DFT results

| Crystal | Symmetry | Method | Result | experiment |
|---|---|---|---|---|
| YAlC | No. 63 | r2SCAN+rVV10 | solar absorptance of a flat surface 57 %; LSPR quality factor −ε′/ε″ (λ = 633 nm) 0.00; R(633 nm) 40 %; luminous transmittance in daylight (10 nm film) 33 %; reflectance contrast between polarisations at 633 nm 4 points | - |
| Ca2PtZn | No. 225 | DFT (r2SCAN) | net magnetization 0.00 μ_B/atom | - |
| SrNb2O6 (strontium metaniobate) | No. 26 | DFT (r2SCAN) | theoretical VBM–CBM gap 2.45 eV | SrNb2O6 (P21/c): band gap = 4.18 eV (powder, UV-vis diffuse reflectance absorption edge) |
| SnI2 (tin(II) iodide) | No. 62 | r2SCAN+rVV10 | lowest zone-center optical phonon frequency 17 1/cm; frequency of the highest optical mode at q = 0 neglecting LO–TO splitting 149 1/cm | - |